DFT results

According to r2SCAN+rVV10, orthorhombic CrSeCl (space group No. 51) has a heat of formation of -1.13 eV per atom.
According to B3LYP, WRu2B5 (space group P-6m2) has a heat of formation of -0.28 eV per atom.
According to DFT-HSE06, hexagonal actinium bromide (space group No. 176) has a calculated energy gap of 5.17 eV.
According to r2SCAN+rVV10, tetragonal magnesium boron nitride (space group No. 123) has a theoretical density of 2.82 g/cc, an energy relative to competing phases of 61 meV/atom and a cohesion energy of 4.76 eV per atom. Experiment gives Mg3BN3 (tetragonal, high-pressure phase) a density of 2.8 g/cm³ (calculated from lattice parameters).
At the DFT-HSE06 level, trigonal LiCdO (space group No. 164) shows an average volume per atom of 12.8 Å³ per atom.
At the DFT-r2SCAN level, monoclinic KTaSiO5 (space group No. 8) shows an average volume per atom of 13.9 Å³ per atom.
According to DFT-r2SCAN, cubic PaNiTl (space group No. 216) has a calculated energy gap of 0.26 eV.
At the DFT-HSE06 level, orthorhombic sodium trisilicate (space group No. 36) shows a calculated energy gap of 6.58 eV.
According to PBEsol, harmonic, Tb2MnN3 (space group Immm) has an ω_max (PBEsol phonons) of 729 cm-1, a largest imaginary phonon frequency from PBEsol (shown as negative, 0 if none) of 0 cm-1 and a lowest Γ-point optical phonon frequency (PBEsol, negative if imaginary) of 119 cm-1.
According to isotropic Eliashberg theory in PBEsol, cubic LiRh2Sn (space group No. 225) has an isotropic Eliashberg Tc of 0.0 K.
According to r2SCAN+rVV10, Cs2OsO2F4 (space group I4/mmm) has a magnetization M of 0.00 μ_B/atom.
At the r2SCAN+rVV10 level, Cs3AuO (space group R3c) shows a calculated minimum direct energy gap of 0.46 eV.
According to r2SCAN, of the electrons alone, at long wavelengths, monoclinic copper germanium sulfide has a refractive index of 3.390 and a birefringence of 0.243.
According to GW (G₀W₀@r2SCAN), monoclinic indium(III) selenide (space group No. 12) (start: r²SCAN) has a calculated energy gap of 1.51 eV. In experiments on In2Se3 (α), the band gap is 1.2 eV.
At the DFT-r2SCAN level, Ca2PbMoO6 (space group R3) shows a magnetization M of 0.00 μ_B/atom.
According to DFT-r2SCAN, cubic Cs2KBi (space group No. 216) has a theoretical density of 4.53 g/cc, an energy relative to competing phases of 15 meV/atom and a cohesion energy of 1.63 eV per atom.
At the rev-vdW-DF2 level, LiHF2 (space group R-3m) shows a magnetization M of 0.00 μ_B/atom.
At the r2SCAN+rVV10 level, tetragonal KNaH2 (space group No. 141) shows a theoretical density of 1.48 g/cc and a cohesion energy of 1.95 eV per atom.
According to r2SCAN+rVV10, stannite copper cadmium tin selenide has an average volume per atom of 24.2 Å³ per atom. In the lab, it shows a volume of 24.26 Å³/atom (diffraction).
According to r2SCAN, for the best-conducting or the mean polarisation, trigonal Nb2In7C (space group No. 164) has a ħω_p of the lowest plasmon (most conductive polarisation or polarisation average) of 13.08 eV.
According to r2SCAN+D4, monoclinic trifluoramine oxide (space group No. 9) has a magnetization M of 0.00 μ_B/atom.
According to DFT-r2SCAN, cubic LiRhAl2 (space group No. 225) has a ρ(300 K) for 8 nm × 8 nm wire from r2SCAN of 19.4 μΩ·cm.
According to DFT-r2SCAN, cubic NiRhIr6 (space group No. 225) has a largest local moment of 1.13 μ_B, a saturation magnetisation μ_0M_s of 0.28 T, an absolute value of the spin polarization at EF of 10 % and an energy by which FM order is favored over the best competing order of 187 meV per magnetic atom.
According to r2SCAN+rVV10, K5Ti3O6F5 (space group P21) has a lowest optical phonon frequency ω_opt(Γ) of 17 cm-1 and a frequency of the highest optical mode at the Γ point (LO–TO splitting included) of 828 cm-1.